DFT results

| compound | symmetry | case | method | remark | result | experiment |
|---|---|---|---|---|---|---|
| Pd2NiSi4 | C2/m | -0.8% uniaxial strain along [100] | r²SCAN | - | lattice parameter a 6.378 Å; cell parameter along the b axis 3.731 Å; lattice parameter c 8.949 Å; ρ_calc 6.169 g cm⁻³; mean NN distance 2.392 Å; minimum distance from Si to its nearest neighbors 2.325 Å | - |
| C32H34N2O2S2 | P-1, #2 | at 4.5 GPa | rVV10 | doubtful: the cell isn't fully relaxed | V/N 8 Å³ per atom | C32H34N2O2S2 (P-1) at ambient pressure: volume = 9.44 Å³/atom (173 K, diffraction) |
| β-acetonitrile (C2H3N) | - | at 3 GPa | rVV10 | - | V/N 8 Å³ per atom | C2H3N (Cmc21) at ambient pressure: volume = 10.74 Å³/atom (206 K, diffraction) |
| V6Ga2C | I4/mmm | -0.75% biaxial strain in the (100) plane | GGA-PBEsol | doubtful: the cells may differ in a second way, such as a distortion that only some of them made, so their differences needn't come from the stated change | mean density of states in a window of roughly ±0.2 eV centred on EF 0.791 states/eV per atom; strain energy -0.308 meV per atom; mean biaxial stress (tension positive) -0.355 GPa | - |